- Ga4InSb5 (Imm2): SevenNet-l3i5 (machine-learned potential) energy of formation -0.1 eV/atom
- SiSSe (P3m1): PBE+D3(BJ) energy of formation -0.5 eV/atom
- Sn2Au3Ni3 (R-3m): DFT-PBEsol energy of formation -0.1 eV/atom
- ZnCdS2 (P-6m2), initial structure: P-6m2: PET-OMat-S (machine-learned potential) energy of formation -0.5 eV/atom
- Co3Cu3Sn2 (R-3m): DFT-PBEsol (remark: doubtful: it includes the strain energy of another functional's geometry) energy of formation 0.1 eV/atom
- tungsten disilicide (WSi2) (P6/mmm): LAK (remark: doubtful: it includes the strain energy of another functional's geometry) energy of formation 0.5 eV/atom; vs measured: WSi2 (MoSi2-type, C11b, I4/mmm): formation enthalpy -92 kJ/mol (298 K)
- LiCsClBr (R3m): DFT-r2SCAN (remark: doubtful: it includes the strain energy of another functional's geometry) energy of formation -1.9 eV/atom
- Al6CuIr (P-6m2): MACE-MPA-0 (machine-learned potential) energy of formation -0.3 eV/atom
- Ge2SSe (Pmm2): DFT-PBE energy of formation -0.2 eV/atom
- zirconium titanate (ZrTiO4) (P21): DFT-PBEsol energy of formation -3.3 eV/atom; vs measured: ZrTiO4 (Pbcn): formation enthalpy -2024.1 kJ/mol (298 K)
- SrO (P4/nmm): MS2 (remark: doubtful: it includes the strain energy of another functional's geometry) energy of formation -2.5 eV/atom; vs measured: SrO (Fm-3m): formation enthalpy -592 kJ/mol (298 K, Kubaschewski thermochemical tables)
- PZT 50/50 (Pb2ZrTiO6) (P4mm): DFT-r2SCAN (remark: doubtful: it includes the strain energy of another functional's geometry) energy of formation -2.7 eV/atom
- YAg2 (Fd-3m): DFT-PBE energy of formation -0.2 eV/atom; vs measured: YAg2 (I4/mmm): formation enthalpy -79.8 kJ/mol, or -0.2757 eV/atom (high-temperature direct synthesis calorimetry)
- Sn2Zn2GeO8 (C2/m): TPSS energy of formation -1.6 eV/atom
- B2NP (C2/m): PET-OMat-S+D3(BJ) (machine-learned potential) energy of formation -0.3 eV/atom
- OsVAg4O6 (C2): PBE+U energy of formation -1.1 eV/atom